formula	space group	case	lab value	theory	calculated Eg [eV]
LuMg2La	Fm-3m	-	-	DFT-HSE06	0.0
Sr2CdSb2	Cmc21	-	-	DFT-r2SCAN	1.0
Sr2La2CuW2O12	R-3m	-	-	DFT-PBEsol	0.0
Li3MgRe2Pd18	I4mm	-	-	DFT-PBEsol	0.0
C7H4Br2O	P21	-	-	HSE06+D3	3.6
SnTiSe4	P-42c	external pressure of 4.5 GPa	-	OFR2	0.0
Ca2CrP3	P-1	-2% biaxial strain in the (001) plane	-	SCAN+rVV10	0.0
ordered In0.5Al0.5P0.5As0.5	Pmm2	uniaxial strain ε = +1.5% along [001]	-	GW (G₀W₀@LDA)	1.4
HfZr4MoSi4	P4/m	-	-	DFT-r2SCAN	0.0
IrPd3Ge4	Pm	-	-	DFT (LDA)	0.0
bismuth oxide fluoride	R-3m	external pressure of 6 GPa	BiOF (P4/nmm) at ambient pressure: band gap = 3.93 eV (powder, diffuse reflectance)	DFT-r2SCAN	3.3
calcium nitride	P63/mmc	-	Ca3N2 (α, anti-bixbyite, Ia-3): band gap = 1.55 eV	GLLB-SC	2.4
In4Sb3Se	Pmm2	in the Sc4Sb3Se lattice	-	DFT-r2SCAN	0.0
Hg3Be5S7Se	P3m1	-	-	DFT-PBEsol	0.4
CsK2MnO4	I-42m	-	-	LDA+U	2.0
Sr2OSe	P4/nmm	-	-	HSEsol	3.4